Computed values

CoPt3Si8 [Pm-3m, no. 221] was studied in SOGGA, where its average volume per atom equals 15 Å^3/atom.
Within AM05, VP2 [P6/mmm, no. 191] is found to have an average volume per atom of 12 Å^3/atom.
TiNbRu3Ga [Amm2, no. 38] (under uniaxial strain of -1.5% in the [001] direction) was studied in PET-OMat-S (machine-learned potential), where its strain energy E_s equals 2.531 meV/atom and its tension-positive uniaxial stress equals -3.557 GPa.
Within LDA, ScTiIrGa [P4mm, no. 99] is found to have an average volume per atom of 16 Å^3/atom.
Nb2Mo2CN2 [Imm2, no. 44] was studied in PBEsol (remark: without LO-TO splitting), where its maximum zone-center phonon frequency (no LO-TO splitting) equals 675 cm^-1.
Within r2SCAN, Ba2MgV2O8 [R-3m, no. 166] is found to have an enthalpy of formation of -2.9 eV/atom.
YInS2 [P63/mmc, no. 194] was studied in r2SCAN, where its calculated band gap equals 1.2 eV.
Within r2SCAN, Hf2CuAs4 [P-4m2, no. 115] is found to have an average volume per atom of 18 Å^3/atom.
Within PET-OMat-S (machine-learned potential), Ta2S5 [C2/c] is found to have an enthalpy of formation of -0.8 eV/atom.
Cs2NaRhCl6 [Fm-3m, no. 225] was studied in r2SCAN, where its average volume per atom equals 27 Å^3/atom.
In6P2AsSb3 [P3m1, no. 156] was studied in HISS+SOC, where its average volume per atom equals 30 Å^3/atom.
LiAgAl2Te4 [I-42m] was studied in r2SCAN (remark: doubtful), where its m_h* (harmonic average over directions) equals 0.440 mₑ.
Within r²SCAN+D3(BJ)+SOC, hexagonal HfB2 is found to have an average volume per atom of 10 Å^3/atom. In experiments on it, the volume is 9.90 Å³/atom (diffraction).
Within WC, HfZrV2Ge2 [P4mm, no. 99] is found to have a DOS near E_F (about ±0.4 eV) of 0.491 states/eV per atom.
Ti5NbAl2C4 [P3m1, no. 156] was studied in MS-B86bl, where its enthalpy of formation equals -0.8 eV/atom.
PbSn2Se3 [C2/m, no. 12] was studied in PET-OMAD-S (machine-learned potential), where its average volume per atom equals 27 Å^3/atom.